Computed values

When LaGaN2 (space group #152) (uniaxial strain ∥ [0001]: -1.2%) is calculated with r2SCAN, the directionally averaged hole effective mass (harmonic mean) is 1.261 m_e, the ΔE vs. the undeformed cell is 1.290 meV atom⁻¹ and the axial stress under uniaxial loading (tensile positive) is -2.102 GPa. When In2SnN (space group P63/mmc) is calculated with PET-MAD-S 1.6 (machine-learned potential) (remark: without LO-TO splitting), the highest optical phonon frequency at Γ is 250 1/cm. When Y4SiO8 (space group #12) is calculated with SevenNet-0 (machine-learned potential), the formation enthalpy is -3.22 eV/atom. When Pb7SSe4Te2 (space group R-3m) is calculated with GFN1-xTB (tight binding), the mean atomic volume is 26.6 Å^3/atom. We ran HSE06 on In2Ga5PSb6 (space group #160) (uniaxial strain ∥ [0001]: +2.4%) and found that its calculated energy gap is 0.00 eV. When SnPt2S2Se4 (space group P3m1) (-0.75% uniaxial strain along [0001]) is calculated with r2SCAN+D3(BJ), the mean transverse strain ε_trans is 0.081 %. When Mg6SnO8 (space group #225) is calculated with PBEsol, the electron band mass is 0.34 m_e. We ran r2SCAN on NaRhSe2 (space group #166) and found that its mean atomic volume is 20.3 Å^3/atom. When NaHg2GaO4 (space group #121) is calculated with LDA, the mean atomic volume is 14.8 Å^3/atom. When K3MgZn2Sb3O12 (space group #5) is calculated with PBEsol, the formation enthalpy is -1.58 eV/atom. When IrPTe (space group P21/c) is calculated with revTPSS, the electron band mass is 0.80 m_e. When Hf2Ni2AlAs (space group #122) (uniaxial strain ∥ [001]: -1%) is calculated with r2SCAN, the mean atomic volume is 16.6 Å^3/atom. When ZrAg3S4 (space group #215) is calculated with MS2, the formation enthalpy is -0.47 eV/atom. When CoFeAl (space group #107) is calculated with BEEF-vdW, the orbital moment m_orb of the most strongly magnetic element is 0.058 Bohr magnetons. In experiments on C6Cl2N4S2 (P21/c) at ambient pressure, the volume is 15.53 Å³/atom (293 K, diffraction). We ran r2SCAN+D3(BJ)-ATM on C6Cl2N4S2 (space group #14) (under 6 GPa) and found that its mean atomic volume is 12.6 Å^3/atom. Experimentally, Nb2O5 (orthorhombic, Pbam) at ambient pressure has a band gap of 3.5 eV. When Nb2O5 (space group #2) (under 8 GPa) is calculated with DD-RSH-CAM, the calculated minimum direct band gap is 4.351 eV.